First-principles data

PtNiCuAl3 [P4mm] / DFT (PBEsol) / bulk modulus B_0: 165 GPa
V2CrW3Pt6 [C2/m] / PET-OMat-S (machine-learned potential) (remark: not the ground state) / enthalpy of formation: -0.31 eV per atom
Fe3Ti2Si [#164] / HSE06 hybrid DFT / calculated energy gap: 1.56 eV
Al4NPBi2 [#6] / r2SCAN meta-GGA / enthalpy of formation: -0.27 eV per atom
YRhSi [P4/nmm] / r2SCAN+SOC / V/N: 18.8 Å^3/atom
HfCo2In [Immm] / r2SCAN meta-GGA / density ρ: 11.39 g/cm³ / mean nearest-neighbour distance: 2.689 angstrom / mean interatomic distance between indium and its 8 nearest neighbouring atoms: 2.690 angstrom
IrGe [Pnma] / r2SCAN-L / V/N: 16.0 Å^3/atom [lab value: volume = 15.37 Å³/atom (diffraction)]
RhPt2Zn [#65], -3% biaxial strain in the (001) plane / r2SCAN meta-GGA / a-axis lattice constant: 5.350 angstrom / lattice parameter b: 7.367 angstrom / c: 2.831 angstrom / density ρ: 16.62 g/cm³ / mean nearest-neighbour distance: 2.675 angstrom / distance from zinc to the closest atom in its first coordination shell: 2.675 angstrom
ordered NbAs0.125P0.875 [#35], +1.6% biaxial strain in the (010) plane / HSE12s / V/N: 16.1 Å^3/atom
TiNbRu4Rh2Al4 [C2/m] / vdW-DF-cx (remark: doubtful: it includes the strain energy of another functional's geometry) / formation energy referenced to the Cmmm phases of TiRu2RhAl2 and NbRu2RhAl2: -8.214 meV/atom
double perovskite barium zinc tungstate, +3.6% biaxial strain in the (110) plane / HSE06 hybrid DFT / V/N: 14.0 Å^3/atom [lab value: unstrained Ba2ZnWO6 (Fm-3m): volume = 13.37 Å³/atom (diffraction)]
In5AlN6 [P3m1] / HISS / calculated energy gap: 1.85 eV
In3GaP2Sb2 [#8], at 3 GPa / HSEsol / calculated direct band gap: 0.436 eV
Sr2BaIn [#99], on the lattice of Sr2BaAl / r2SCAN meta-GGA / density of states within about 0.2 eV of the Fermi energy: 0.765 states/eV per atom / average v_F: 3.223 10⁵ m/s
RhAsS [#198] / r2SCAN meta-GGA / ν_H: 0.230 / polycrystalline longitudinal sound velocity: 6.402 km/s / transverse wave speed c_T in a polycrystalline solid: 3.791 km/s / θ_D from the mean sound velocity: 492.9 K
LiCaCoH6 [F-43m], -1% biaxial strain in the (110) plane / DFT (PBEsol) / calculated direct band gap: 1.864 eV
Pb4Zr3O10 [I4/mmm] / HSE06 hybrid DFT / calculated direct band gap: 3.134 eV
ZnPb2I6 [#12] / MS0 (remark: doubtful: it includes the strain energy of another functional's geometry) / enthalpy of formation: -0.65 eV per atom
BiSb3S6 [#8], at 1.5 GPa / MVS / calculated energy gap: 0.82 eV
La3Zn2Sn2 [#71] / DFT (PBEsol) / V/N: 27.4 Å^3/atom
AgAl [#123] / LAK / basal-plane ρλ: 8.499 10⁻¹⁶ Ω m² / out-of-plane (c-axis) ρλ product: 9.814 10⁻¹⁶ Ω m²
Mg2HgZn2O5 [#160] / BEEF-vdW / V/N: 13.5 Å^3/atom
YPt3P [#99], -3% biaxial strain in the (001) plane / DFT (PBEsol) / frequency of the lowest Γ-point optical mode (negative values denote imaginary frequencies): 84.55 cm-1
AuCu2In [#47], on the lattice of AuAg2In / r2SCAN meta-GGA / density of states within about 0.2 eV of the Fermi energy: 0.305 states/eV per atom / average v_F: 11.51 10⁵ m/s / directionally averaged bare plasma frequency: 8.217 eV / bulk resistivity × MFP, directional mean: 9.167 10⁻¹⁶ Ω m²
Zr2CS [R3m] / DFT (PBEsol) / elastic stiffness constant C44: 147.7 GPa / ν_H: 0.216 / polycrystalline longitudinal sound velocity: 7.463 km/s / transverse wave speed c_T in a polycrystalline solid: 4.491 km/s / θ_D from the mean sound velocity: 599.6 K
Ga4B2As3Sb3 [P3m1], +1% biaxial strain in the (0001) plane / rSCAN / ΔE vs. the undeformed cell: 2.053 meV/atom / average in-plane stress (tensile positive): 1.448 GPa
YInSc2Te2 [#99] / DFT-LDA / V/N: 24.8 Å^3/atom
SrCr2C2 [#139], +1% biaxial strain in the (001) plane / r2SCAN meta-GGA / magnetic moment: 0.82 Bohr magnetons per atom
YGaO2Se [#99] / HSE06 hybrid DFT / frequency of the lowest Γ-point optical mode (negative values denote imaginary frequencies): 118.6 cm-1
Sc3AsS2Se4 [#8] / rVV10 / arithmetic mean of the Voigt and Reuss shear moduli: 24.92 GPa / E_Hill: 61.94 GPa / ν_H: 0.243
scandium orthotantalate [#65] / HISS (remark: doubtful) / electron effective mass m*: 0.89 mₑ
PtZn2Ga [#194] / BLYP / V/N: 17.4 Å^3/atom